AlMo4S8 (R3m): calculated and measured properties

Volume: calculated: DFT (r2SCAN) 18.02 Å³/atom | expt.: 17.63 Å³/atom (diffraction)